KAgAlF$_5$ [Pmmm, #47], +1.12% shear strain between [001] and [100] / DFT (PBEsol) (remark: doubtful) / directionally averaged hole effective mass (harmonic mean): 4.949 m_0
Ni6InSn [P4/mmm] / BLYP / atomic volume: 13.8 Å³/atom
Ca2ZrRuO6 [I4/m], at 1.5 GPa / DFT (PBEsol) / cell parameter a: 5.486 angstrom / unit cell dimension c: 7.993 angstrom / mass density: 5.086 g/cc / mean distance to the closest neighbouring atom: 2.065 angstrom / average Ca-site bond length (12 nearest neighbors): 2.789 angstrom
D022 TiAl3 [I4/mmm] / r2SCAN meta-GGA / bulk modulus: 115 GPa; vs lab value: bulk modulus 97 GPa (ultrasonic pulse echo)
AuAg$_2$Sb$_2$ [Aea2, #41] / DFT (PBE) (remark: doubtful) / density of states N(E) averaged over approximately E$_F$ ± 0.2 eV: 0.274 states/eV per atom
ordered AlP$_{0.25}$As$_{0.75}$ [Pmm2, #25], +1.5% biaxial strain in the (001) plane / PET-MAD-S 1.6+D3(BJ) (machine-learned potential) / strain-induced change in total energy: 3.325 meV per atom / mean biaxial stress (tension positive): 1.593 GPa
Si$_3$H, 2D sheet / PET-MAD-S 1.6 (machine-learned potential) (remark: without LO-TO splitting) / highest optical phonon frequency at Γ: 2160 cm⁻¹
MoReS4 [Pm], +1% uniaxial strain along [100] / DFT-LDA / density of states N(E) averaged over approximately E$_F$ ± 0.2 eV: 0.432 states/eV per atom / strain-induced change in total energy: 0.657 meV per atom / σ (uniaxial, tension positive): 1.471 GPa
VMoSe2Te2 [P3m1], on the lattice of WMoSe2Te2 / rev-vdW-DF2 / calculated bandgap energy: 0.00 eV
Ni$_2$Pt [Immm, #71], on the lattice of Ru2Pt / DFT (PBEsol) / net magnetic moment μ: 0.60 μB/atom
Ta$_3$Zr$_2$CrN$_6$ [P3m1, #156] / DFT (PBE) / net magnetic moment μ: 0.20 μB/atom
YAl$_3$N$_4$ [Pmmm, #47] / DFT (PBEsol) / formation enthalpy: -1.26 eV per atom
Sr$_2$HfZrO$_6$ [P4/mmm, #123] / DFT (PBEsol) / atomic volume: 13.9 Å³/atom
ScTeCl, 2D sheet, -2% uniaxial strain along a shortest lattice vector / DFT-LDA / electron affinity χ: 5.09 eV
TiTaNb$_2$Co$_8$ [R3m, #160], +3% biaxial strain in the (0001) plane, other dimensions held / MACE-MPA-0 (machine-learned potential) / strain-induced change in total energy: 31.77 meV per atom / mean biaxial stress (tension positive): 12.43 GPa
Mg$_2$ZrSiO$_6$ [R3, #146] / rigid-ion Morse (force field) / Voigt–Reuss–Hill shear modulus: 74.04 GPa / Hill-averaged Young's modulus: 192.2 GPa / stiffness matrix element C11: 331.8 GPa / stiffness matrix element C12: 143.6 GPa / stiffness matrix element C13: 74.25 GPa / stiffness matrix element C33: 226.0 GPa